Calculations on Mg2TaN3 in #15 with MACE-MPA-0 (machine-learned potential) yield a bulk modulus of 121 GPa.
Calculations on MnHfF6 in #225 (up-up-down-down magnetic structure) with r2SCAN0 yield a calculated band gap of 7.31 eV.
Calculations on Cs2AgAuTe2 in #187 with PBEsol yield a volume of 35.8 Å³/atom.
Calculations on V3GaO8 in #8 (FM spin arrangement) with GAM yield a largest spin moment on one atom of 1.033 μB.
With SevenNet-0 (machine-learned potential), we obtain for TaRu2Ni3Al4 in #99 a shear modulus (Hill average) of 49.61 GPa, a Young's modulus (Hill average) of 137.1 GPa, an elastic constant C11 of 238.8 GPa, an elastic constant C12 of 176.7 GPa, an elastic constant C13 of 166.3 GPa and an elastic constant C33 of 248.9 GPa.
Calculations on Fe2CoB2 in #71 (at 10 GPa) with PBEsol yield a calculated band gap of 0.00 eV.
Calculations on ordered Zr1.5Ti0.5InC in #156 with PBEsol yield a bulk modulus of 130 GPa.
Calculations on Rb2MnCl6 in #225 (parallel spin alignment) with r2SCAN yield a largest spin moment on one atom of 3.071 μB.
Calculations on Cd2HfTiO6 in R3 (+1.5% uniaxial strain along [0001]) with PBEsol yield a mean electron effective mass of 0.72 m_e.
With r2SCAN, we obtain for Co6Sn5Al in #65 (↑↓↑↓ spin stacking of (001) planes) a density of states within about 0.4 eV of the Fermi level of 0.387 states/eV per atom, a largest spin moment on one atom of 1.048 μB and an energy relative to the ferromagnetic start of 65.90 meV per Co atom.
With PBEsol, we obtain for CrWO3 in #167 a net magnetic moment of 0.78 μB/atom.
Calculations on BiInF6 in #148 with LDA yield a bulk modulus of 64 GPa.
Calculations on Bi3Se3O2 in #139 with MGGAC yield a calculated smallest direct gap of 1.064 eV.
Calculations on CuPt-ordered InP0.5As0.5 with PBEsol yield a transverse speed of sound in a polycrystal of 2.363 km/s and an elastic Debye temperature of 262.3 K.
With HSE06, we obtain for ordered Ga2S0.5Se0.5Te2 in #160 (fixed Sb4SSeTe4 cell) a calculated band gap of 0.00 eV.
With HSE06, we obtain for ordered Cd0.5Hg0.5Se0.25Te0.75 in #156 a calculated band gap of 0.22 eV.
Calculations on LaBiAl2O6 in #164 with WC yield a hole mass (harmonic mean over directions) of 1.974 m_e.
With HSE06, we obtain for BaAg2As2 in #139 (uniaxial strain ε = +1.6% along [001]) a calculated band gap of 0.00 eV.
Calculations on MnCo2Ga3 in #123 with HSE06 (remark: doubtful) yield a bulk modulus of 112 GPa.
With PBEsol, we obtain for AgHg5Cu in #107 a formation energy of 0.08 eV/atom.
Calculations on Al2Se5 in #12 (at 3 GPa) with PET-MAD-S 1.6+D3(BJ) (machine-learned potential) yield a volume of 22.6 Å³/atom.
With r2SCAN, we obtain for CaHfN2 in #141 a volume of 12.9 Å³/atom.
Calculations on Ni3Co2 in Cmmm with PET-OMat-S (machine-learned potential) yield a lowest optical phonon at the zone centre (negative if imaginary) of -45.54 cm⁻¹.
Calculations on Ta6VFe in Cmmm with r2SCAN yield a net magnetic moment of 0.11 μB/atom.
With r2SCAN, we obtain for In3AlN2As2 in P3m1 (remark: doubtful: the cell is unstable against strain in DFT) a bulk modulus of 83 GPa.
With BEEF-vdW, we obtain for NbSnPtS6 in #146 a density of states within about 0.2 eV of the Fermi level of 0.421 states/eV per atom.
Calculations on Mg2C3 in #58 (under biaxial strain of -2% in the (001) plane) with PET-OMat-S (machine-learned potential) yield an energy relative to the unstrained cell of 5.835 meV/atom and a mean in-plane stress, positive in tension of -3.583 GPa.
With PBEsol, we obtain for CrMg3 in #139 a formation energy of 0.36 eV/atom.
With HSE06, we obtain for Cs4CrTe4 in I-42m a calculated band gap of 1.24 eV.
With LDA, we obtain for Sr2GeO4 in Fddd (-0.8% uniaxial strain along [100]) a calculated band gap of 3.37 eV.
In the lab, ScNbO4 (monoclinic wolframite-type, P2/c) shows a band gap of 4.8 eV (powder, UV-vis diffuse reflectance). Calculations on ScNbO4 in #15 with HSE06 yield a calculated band gap of 4.98 eV.
Measurements on LuSeO3F (P-1) find a = 6.45, b = 6.846, c = 4.281 Å (295 K, powder X-ray diffraction, on the paper's own axes). Calculations on LuSeO3F in P-1 with r2SCAN yield a lattice constant a of 4.291 Å, a lattice constant b of 6.447 Å, a lattice constant c of 6.831 Å, a density of 5.715 g/cm³, a mean distance to the nearest neighbour of 1.853 Å and a shortest distance from O to its first shell of neighbours of 1.676 Å.